SrCaBe4Al4N8 in P4/m / r²SCAN / net magnetization 0.0 μB/atom
orthorhombic YWB₄ in Pbam, no. 55 / r²SCAN / bulk modulus K 229 GPa
monoclinic CsLiO in P2₁/c, no. 14 / r²SCAN+rVV10 / mass density 4.53 g/cm3 / E_compound − E_competing phases 21 meV/atom / cohesive energy per atom 3.33 eV per atom
monoclinic Sc₃TeS(101̄) surface in P2₁/m, no. 11 / r²SCAN / electron work function 3.3 eV
monoclinic Li₂P₂Se₆(001) surface in C2/m, no. 12 / r²SCAN+rVV10 / VBM depth below vacuum 6.0 eV
tetragonal AgCu₂AsS₄ in I4̄, no. 82 / HSE06 / net magnetization 0.0 μB/atom
Os2Be2AlSi in C2 / r²SCAN / net magnetization 0.0 μB/atom
Gd2VO2Se2 in R-3m / r²SCAN / mean atomic volume 18 Å³/atom
tetragonal Ra₂SnO₄ in I4/mmm, no. 139, element: O, temperature: 1200, vacancies: 2 / PET-MAD, by classical dynamics / log10 of the O tracer diffusion coefficient (or its upper bound) at 1200 K with 2% O vacancies, from MD with a universal interatomic potential -7.06 cm²/s / log₁₀ of the MD-simulated 1200 K O ionic conductivity σ (O vacancy fraction 2%, universal MLIP, may be an upper limit) -1.74 S/cm / activation energy for O diffusion with 2% O vacancies from MD with a universal potential 0.47 eV
trigonal CoNi₂Si₆(0001) surface in P3̄m1, no. 164 / r²SCAN / adsorption energy of intact H₂O (r²SCAN) -0.18 eV
PbLa6HfO12 in R-3 / r²SCAN+rVV10 / mass density 6.68 g/cm3 / E_compound − E_competing phases 65 meV/atom / cohesive energy per atom 6.94 eV per atom
tetragonal PdPtAl₂ in P4/mmm, no. 123 / r²SCAN+rVV10 / net magnetization 0.0 μB/atom
rhombohedral GdSi₆₂N in R3m, no. 160 / r²SCAN / mass density 2.47 g/cm3 / E_compound − E_competing phases 80 meV/atom / cohesive energy per atom 4.64 eV per atom
orthorhombic Li₂NH (lithium imide) in Pnma, no. 62 / r²SCAN / formation energy -0.6 eV per atom [lab value: Li2NH (cubic): formation enthalpy -221 kJ/mol (298 K)]
hexagonal ScSn₂(112̄1) surface in P6₂22, no. 180 / r²SCAN / electron work function 3.8 eV
rhombohedral TaNi₄Be(101̄1) surface in R3m, no. 160, without spin polarization / r²SCAN / surface energy per unit area 2.5 J/m²
calcite-type magnesium carbonate / r²SCAN / bulk modulus K 117 GPa [lab value: bulk modulus 117 GPa (magnesite, single crystal, high-pressure single-crystal XRD)]
PbSb2O6 in P-31m / HSE06 / calculated lowest direct bandgap 3.73 eV / bandgap calculated with spin–orbit coupling (SOC) 3.19 eV [lab value: optical gap 3.54 eV (taking the edge as indirect, at an unstated temperature, by diffuse reflectance, on a powder)]
K2SiAs2 in Ibam / DD-r²SCANH with spin-orbit coupling / smallest vertical gap relative to the band gap Eg, both from DD-r2SCANH 0.33 eV
hexagonal W₂OsN(101̄0) surface in P6̄m2, no. 187 / r²SCAN / surface energy per unit area 3.3 J/m²
monoclinic Mg₂NiCuZn₂ in C2/m, no. 12 / RPBE / H adsorption energy (RPBE) -0.17 eV
monoclinic GeSi₂O₆ in C2/c, no. 15 / HSE06 / calculated VBM–CBM gap 6.8 eV
cubic Ba₂AlTaO₆ (barium aluminum tantalate) in Fm3̄m, no. 225 / HSE06 / calculated VBM–CBM gap 5.2 eV
Mg5TeSe3S in R-3m / r²SCAN / net magnetization 0.0 μB/atom
tetragonal MgHfPt₂Sb₂ in P4̄m2, no. 115 / r²SCAN+rVV10 / bulk modulus K 126 GPa
CsScWO3F4 in P1 / r²SCAN+rVV10 / bulk modulus K 36 GPa
orthorhombic CaCuAl in Pbcm, no. 57 / r²SCAN / net magnetization 0.0 μB/atom
monoclinic Ba₂Ca₃O(O₂)₄(403̄) surface in C2, no. 5 / r²SCAN / surface energy per unit area 0.6 J/m²
monoclinic CsLa₂AgSe₄ in C2/m, no. 12 / r²SCAN+rVV10 / mass density 5.54 g/cm3 / E_compound − E_competing phases 42 meV/atom / cohesive energy per atom 4.69 eV per atom
trigonal CsTi₉Al₂Bi₃ in P3̄m1, no. 164 / r²SCAN+rVV10 / bulk modulus K 51 GPa
orthorhombic Y₂Hf₃Ge₄ in Pnma, no. 62 / r²SCAN / mean atomic volume 20 Å³/atom
cubic Zr₇MnPt₈Sn₈ in F4̄3m, no. 216 / r²SCAN / net magnetization 0.1 μB/atom